DFT results

crystal  symmetry  functional  result  experiment
orthorhombic I  -  rev-vdW-DF2  speed of sound for longitudinal waves 2.30 km s⁻¹; shear sound velocity 1.37 km s⁻¹; Debye temperature (ΘD) 117 K  Debye temperature = 106 K (calorimetric, fitted to heat capacity curve)
monteponite (CdO)  -  r²SCAN+D3  speed of sound for longitudinal waves 5.23 km s⁻¹; shear sound velocity 2.58 km s⁻¹; Debye temperature (ΘD) 368 K  Debye temperature = 450 K
Ba2BiFeS5  Pnma  r²SCAN+D3  speed of sound for longitudinal waves 3.59 km s⁻¹; shear sound velocity 2.06 km s⁻¹; Debye temperature (ΘD) 225 K  -
chalcopyrite As2CdSn  -  DFT-LDA  speed of sound for longitudinal waves 4.01 km s⁻¹; shear sound velocity 2.11 km s⁻¹; Debye temperature (ΘD) 231 K  transverse speed of sound = 2.06 km/s, Debye temperature = 228 K (chalcopyrite, ceramic, calorimetric, heat capacity)
sapphire (Al2O3)  -  r2SCAN meta-GGA  speed of sound for longitudinal waves 11.0 km s⁻¹; shear sound velocity 6.48 km s⁻¹; Debye temperature (ΘD) 1046 K  longitudinal speed of sound = 10.7 km/s (ceramic, hot-pressed, density 3.92 g/cm3, ultrasonic velocity), transverse speed of sound = 6360 m/s (ceramic, sample density 3.80 g/cm3), Debye temperature = 1000 K (sapphire, approximate value)
tiemannite (HgSe)  -  rVV10  speed of sound for longitudinal waves 2.79 km s⁻¹; shear sound velocity 1.20 km s⁻¹; Debye temperature (ΘD) 126 K  Debye temperature = 151 K
BaMn2Sb2  I4/mmm  r2SCAN meta-GGA  speed of sound for longitudinal waves 3.40 km s⁻¹; shear sound velocity 1.88 km s⁻¹; Debye temperature (ΘD) 203 K  Debye temperature = 207 K (tetragonal ThCr2Si2-type, calorimetric, PPMS calorimetry)
hexagonal Al3Pd2Sm  P6/mmm, hexagonal  MS2  speed of sound for longitudinal waves 5.49 km s⁻¹; shear sound velocity 3.07 km s⁻¹; Debye temperature (ΘD) 391 K  -
half-Heusler NiSnTi  -  r2SCAN meta-GGA  speed of sound for longitudinal waves 5.73 km s⁻¹; shear sound velocity 3.24 km s⁻¹  -
tistarite (O3Ti2)  -  AM05  speed of sound for longitudinal waves 8.62 km s⁻¹; shear sound velocity 4.39 km s⁻¹; Debye temperature (ΘD) 675 K  longitudinal speed of sound = 8.523 km/s (α-Al2O3 type, 300 K, Hill average of single-crystal constants, ultrasonic pulse), transverse speed of sound = 4.543 km/s (α-Al2O3 type, 296 K, Hill average of single-crystal constants, ultrasonic pulse), Debye temperature = 691.7 K (α-Al2O3 type (trigonal), single crystal, 296 K, from elastic constants, from Hill average moduli, ultrasonic pulse)
hexagonal AuGeY  P63mc, hexagonal  PBE+D3  speed of sound for longitudinal waves 4.21 km s⁻¹; shear sound velocity 2.33 km s⁻¹; Debye temperature (ΘD) 282 K  Debye temperature = 289 K (calorimetric, T^3 term of the low-temperature specific heat)
cubic CdS  F-43m, cubic  DFT (PBE)  speed of sound for longitudinal waves 4.08 km s⁻¹; shear sound velocity 1.95 km s⁻¹; Debye temperature (ΘD) 217 K  CdS (P63mc): longitudinal speed of sound = 4.5 km/s (single crystal, 300 K, piezoelectrically active mode), transverse speed of sound = 1.8 km/s (300 K); CdS (hexagonal, P63mc): Debye temperature = 215 K
orpiment (As2S3)  P21/c  PBE+D3  speed of sound for longitudinal waves 3.46 km s⁻¹; shear sound velocity 2.12 km s⁻¹; Debye temperature (ΘD) 233 K  As2S3 (amorphous): longitudinal speed of sound = 2.6 km/s (298 K), transverse speed of sound = 1.49 km/s (290 K), Debye temperature = 165 K (low-temperature limit)
spinel Cr2HgSe4  -  rev-vdW-DF2  speed of sound for longitudinal waves 3.90 km s⁻¹; shear sound velocity 1.86 km s⁻¹; Debye temperature (ΘD) 219 K  Debye temperature = 540 K (spinel, high temperature range)
AlC2Ti3 MAX phase  -  MS2  speed of sound for longitudinal waves 9.12 km s⁻¹; shear sound velocity 5.72 km s⁻¹; Debye temperature (ΘD) 805 K  longitudinal speed of sound = 8.88 km/s (312 MAX phase), transverse speed of sound = 5.44 km/s (polycrystal, ultrasonic pulse-echo), Debye temperature = 758 K (312 MAX phase, from elastic constants)
rock-salt BrK  -  vdW-DF-cx  speed of sound for longitudinal waves 3.03 km s⁻¹; shear sound velocity 1.71 km s⁻¹; Debye temperature (ΘD) 164 K  longitudinal speed of sound = 3.08 km/s (298 K), transverse speed of sound = 1.7 km/s (at 298 K), Debye temperature = 177 K (representative value)